Simulation summary

rock-salt LaP in Fm-3m / r²SCAN / calculated band gap Eg 0.10 eV
orthorhombic SrHfO3 in Pnma / HSE06 / calculated minimum direct band gap 5.86 eV [observed: SrHfO3 (Pnma): band gap = 6.1 eV (film, spectroscopic ellipsometry)]
Y2Zr3N6 in C2/m / r²SCAN / ρ 5.72 g/cm3 / energy above the lowest-energy combination of other phases 62 meV/atom / atomisation energy per atom 6.74 eV per atom
Ti5Si2N8 in P-3m1 / r²SCAN / calculated band gap Eg 0.00 eV
LiSnP in P63mc / r2SCAN+rVV10 / ρ 3.93 g/cm3 / energy above the lowest-energy combination of other phases 51 meV/atom / atomisation energy per atom 3.23 eV per atom
Re3Ir in P6_3/mmc / r²SCAN / modulus of elasticity in shear 219 GPa / modulus of elasticity 553 GPa
NbPt12Ga3 in P4/mmm / r²SCAN / ρ 18.12 g/cm3 / energy above the lowest-energy combination of other phases 2 meV/atom / atomisation energy per atom 5.74 eV per atom / electronic DOS g(EF) 0.48 per eV per atom
Hf3SiO8 in P-43m, Ne_i / the study of a defect (r2SCAN, against HSE06's band edges) / ΔEf of the defect at midgap under optimal growth conditions for its formation 3.09 eV / formation energy of the interstitial with the Fermi level at midgap, referenced to the pure element 3.09 eV
Co2ZrGe in Fm-3m / r²SCAN / modulus of elasticity in shear 77 GPa / modulus of elasticity 201 GPa
Mg4V4SiP15O48 in P1 / r2SCAN+U / ρ 3.00 g/cm3 / energy above the lowest-energy combination of other phases 19 meV/atom / electronic DOS g(EF) 0.18 per eV per atom
Bi2Sc2HfSnO12 in Cmm2 / r2SCAN+rVV10 / calculated band gap Eg 1.72 eV
SrGa2Te4 in I422 / r2SCAN+rVV10 / volume per atom 32.6 A^3/atom [observed: SrGa2Te4 (Cccm): volume = 32.54 Å³/atom (diffraction)]